Simulation summary

formula & symmetry & theory & bulk elastic modulus [GPa] & expt. \\
\hline
β-La & - & PET-OMat-S (machine-learned potential) & 21 & bulk modulus 24.8 GPa (fcc) \\
orthorhombic InGa₃As₂Sb₂ & Amm2 & PET-OMat-S (machine-learned potential) & 48 & - \\
BaYAu2O5 & P4/mmm & MACE-MPA-0 (machine-learned potential) & 93 & - \\
rhombohedral HgMgSeTe & R3m & LDA & 44 & - \\
tetragonal ZrTaC₂ & P4/mmm & PBE & 278 & - \\
SiGe & P63/mmc & GFN1-xTB (tight binding) & 105 & - \\
orthorhombic TaNbN₂ & Imm2 & PBEsol & 350 & - \\
trigonal Mg₂SSe & P3m1 & PBEsol & 53 & - \\
rocksalt ScN & Fm-3m & PBEsol & 214 & bulk modulus 221 GPa (powder, synchrotron XRD in a diamond anvil cell to 53.9 GPa) \\
monoclinic Sb₄Se₃Te₃ & Pm & MACE-MPA-0+D3(BJ) (machine-learned potential) & 24 & - \\
CsCl-type ScAg & - & PBEsol & 92 & - \\
orthorhombic HgZn₂Se₃ & Immm & MACE-MPA-0 (machine-learned potential) & 60 & - \\
trigonal NbCo₂Cu & P3m1 & MACE-MPA-0 (machine-learned potential) & 141 & - \\
orthorhombic CoNi₂CuAl₄ & Pmmm & PET-OMat-S (machine-learned potential) & 150 & - \\
WO3 & P4/nmm & PBE & 166 & WO3 (P21/c): bulk modulus 27 GPa \\
monoclinic BaCaCd₄Sb₄ & P2/m & PBE & 37 & - \\
monoclinic Co₂Ni₅Al₇ & P2/m & MACE-MPA-0 (machine-learned potential) & 175 & - \\
HfGeO4 & Cmmm & PBE & 208 & HfGeO4 (I41/a): bulk modulus 242 GPa (high-pressure angle-dispersive powder X-ray diffraction) \\
orthorhombic TiFeO₄ & C222 & PET-OMat-S (machine-learned potential) & 142 & - \\
rhombohedral Au₅Sb & R32 & PET-OMat-S (machine-learned potential) & 115 & - \\
monoclinic HfGe₃Si₂N₈ & C2 & PET-MAD-S 1.6 (machine-learned potential) & 176 & - \\
CoNiSn4 & P4/mmm & RPBE & 93 & - \\
hexagonal AlBNAs & P-6m2 & PBE+D3(BJ) & 81 & - \\
In4P3As & I-42m & r2SCAN & 66 & - \\